DFT results

Measurements on TiO (C2/m) find a = 5.862, b = 4.143, c = 9.342 Å (monoclinic vacancy-ordered Ti5O5, A12/m1 setting, X-ray powder diffraction, on the paper's own axes) and a density of 4.93 g/cm³ (α, monoclinic, theoretical density). r2SCAN gives monoclinic titanium monoxide a lattice constant a of 9.321 Å, a lattice constant b of 4.136 Å, a lattice constant c of 5.844 Å, a density of 4.933 g/cm³, a mean distance to the nearest neighbour of 2.043 Å and a β of the conventional cell of 107.4 °. rev-vdW-DF2 gives WMoTe4 in P3m1 a density of 8.608 g/cm³, a mean distance to the nearest neighbour of 2.734 Å, a lattice constant a of 3.535 Å and a lattice constant c of 56.34 Å. PBEsol predicts that LaYGa₂O₆ in P4/mmm, #123 has a lowest optical phonon at the zone centre (negative if imaginary) of -147.8 cm⁻¹. HSE06@PBE predicts that CdPSe₃ in R-3, #148 (under biaxial strain of -1% in the (0001) plane) has a theoretical smallest direct gap of 2.425 eV. LDA gives Hf₂TiS₆ in C2/m, #12 (under biaxial strain of -2% in the (001) plane) an energy relative to the unstrained cell of 9.605 meV/atom and a mean in-plane stress, positive in tension of -3.999 GPa. SevenNet-0+D3(BJ) (machine-learned potential) gives potassium hexafluoropalladate(IV) (K₂PdF₆) in Fm-3m, #225 a bulk modulus of 26 GPa. PBEsol predicts that Cs₂HfS₃ in P2₁/m, #11 (uniaxial strain ∥ [001]: -2.25%) has a lattice constant a of 8.319 Å, a lattice constant b of 3.873 Å, a lattice constant c of 10.57 Å, a density of 5.307 g/cm³, a mean distance to the nearest neighbour of 2.752 Å and a shortest distance from Hf to its first shell of neighbours of 2.385 Å. PBEsol gives HfCo₆Ge₃Si₃ in P-6m2, #187 (uniaxial strain ∥ [11-20]: +0.75%) a density of states within about 0.4 eV of the Fermi level of 0.676 states/eV per atom, an energy relative to the unstrained cell of 0.605 meV/atom and a uniaxial stress, positive in tension of 2.256 GPa. PBEsol predicts that YAl3 in Fm-3m has a volume of 20 Å³/atom. PET-MAD-S 1.6 (machine-learned potential) predicts that NaCuSe in P4/nmm, #129 has a lowest optical phonon at the zone centre (negative if imaginary) of 65.50 cm⁻¹. PBE gives In2NSb in R3m a density of states within about 0.2 eV of the Fermi level of 0.353 states/eV per atom. r2SCAN predicts that half-Heusler ZrPtGe (lattice parameters set to TiPtGe values) has a theoretical band gap of 1.6 eV. PBE predicts that tantalum(V) oxide (Ta₂O₅) in Cmmm, #65 (uniaxial strain ∥ [010]: +1%) has a longest distance from O to its first shell of neighbours of 2.250 Å and a mean transverse strain of -0.280 %. PBE gives HfSiSe in P4/nmm (+2% biaxial strain in the (001) plane) (remark: without LO-TO splitting) a top optical phonon of 328 cm-1. Experimentally, Ge (Fd-3m) has a volume of 22.63 Å³/atom (diffraction). MACE-MPA-0 (machine-learned potential) gives diamond-cubic Ge in Fd-3m a volume of 23 Å³/atom. PBE predicts that a sheet of Ga2SeS (remark: without LO-TO splitting) has a top optical phonon of 325 cm-1. PBEsol gives CuAuSn₈ in C222, #21 (remark: doubtful: the k-mesh, or the interpolation on it, may be too coarse) a lattice constant a of 6.436 Å, a lattice constant b of 11.61 Å and a lattice constant c of 6.452 Å. r2SCAN gives CoNiSi4 in R-3m (+2% biaxial strain in the (0001) plane, other dimensions held) a theoretical band gap of 0.0 eV. PBEsol gives GeSi5 in P3m1 (+2.25% biaxial strain in the (0001) plane) a theoretical band gap of 0.3 eV. rigid-ion Morse (force field) predicts that SnGeO₄ in P2₁/c, #14 has a volume of 11 Å³/atom. MACE-MPA-0 (machine-learned potential) predicts that GaAlN2 in P3m1 has an energy relative to the Cm structure of 5.38 meV/atom. LDA gives Mg2PtSi in P63/mmc a theoretical band gap of 0.0 eV. WC gives tantalum trialuminide (TaAl₃) in Cmmm, #65 (lattice parameters set to TaW₃ values) a density of states within about 0.2 eV of the Fermi level of 0.459 states/eV per atom and a mean Fermi velocity of 6.713 10⁵ m/s. PET-OMAD-S (machine-learned potential) gives ZrSiC₂ in P6₃mc, #186 (under biaxial strain of +0.75% in the (0001) plane) an energy relative to the unstrained cell of 1.351 meV/atom and a mean in-plane stress, positive in tension of 2.172 GPa.